According to r²SCAN, Pr3Re2O9 (space group P-1) has a bulk modulus B of 151 GPa.

At the an estimate of Ce³⁺'s light (r2SCAN+U ΔSCF and a learned potential's force constants, scaled to measurement) level, Ca₂PN₃ (space group Cmce) shows an estimated Ce³⁺ 5d–4f photoluminescence (PL) energy of 2.08 eV.

Experimentally, NbB (Cmcm) has a density of 7.6 g/cm³ (Bf, orthorhombic). According to r2SCAN+rVV10, CrB-type niobium monoboride has a crystal density of 7.58 g/cm^3, a ΔE vs. competing phases of -49 meV atom⁻¹, a cohesive energy per atom of 7.40 eV/atom and a DOS at the Fermi level of 0.23 per eV per atom.

At the r2SCAN+rVV10 level, Sc3Te (space group Cmcm) shows a Wulff shape elongation of 1.04, a flatness of the crystal's equilibrium form of 1.073, a proportion of the equilibrium particle surface occupied by the dominant facet type of 36 %, a surface energy weighted by Wulff facet area fractions of 1.15 J/m², an energy of formation of a 5 nm nanocrystal of -0.485 eV/atom and an ECS sphericity of 0.95.

When SnSb2Te4 (R-3m) is measured, the volume is 31.94 Å³/atom (diffraction). According to r2SCAN+rVV10, SnSb₂Te₄ (space group R3m) has a volume per atom of 32.7 Å^3/atom.

According to r2SCAN+rVV10, åkermanite (dicalcium magnesium disilicate) has a magnetization M of 0.00 μ_B/atom.

According to r2SCAN0, Sr₂₆MnO₂₇ (space group Fm3̄m) (remark: the magnetic order is undecided) has a magnetization M of 0.09 μ_B/atom.

At the r²SCAN level, Sr₃Pd₂ (101̄1) (space group R3̄) (slab: large) shows a r2SCAN-calculated carbon adsorption energy ΔE_C of 3.34 eV, a r2SCAN-calculated oxygen adsorption energy ΔE_O of -2.18 eV and an E_ads(C) − E_ads(O) (r2SCAN) of 5.522 eV.

At the r²SCAN level, the (102) surface of BaAgSF (space group P4/nmm) shows an E_vac − E_VBM of 4.17 eV.

According to r2SCAN+U, FeSbO₄ (ferric antimonate) (space group Cmmm) has a shear elastic modulus of 103 GPa and a modulus of elasticity in tension of 265 GPa.

According to HSE, Cs24Cr7O25(TeO3) (space group P1) has a volume per atom of 24.0 Å^3/atom.

According to GGA-PBEsol, Ta₄N₅ (001) (space group I4/m) has a surface energy of 1.60 J/m².

At the r²SCAN level, Ruddlesden–Popper Ba₃Zr₂O₇ shows a bulk modulus B of 130 GPa.

When LiInS2 (Pna21) is measured, the band gap is 3.57 eV (298 K). At the r2SCAN+rVV10 level, LiInS₂ (lithium indium disulfide) (space group Pna2₁) shows a theoretical band gap of 2.75 eV.

According to the study of adsorption in the RPA (on RPBE's orbitals and r2SCAN's structures), the (110) surface of NiPdGe2 (space group Pmc21) (sites: 1) has a ΔE_ads of H₂O at the RPA level of -0.22 eV, a ΔE_ads of NH₃ at the RPA level of -0.59 eV and a RPA adsorption energy of H₂O relative to that of NH₃ of 0.37 eV.

At the GGA-PBEsol level, Hg₃BeS₄ (space group I4̄2m) shows a shear elastic modulus of 23 GPa and a modulus of elasticity in tension of 62 GPa.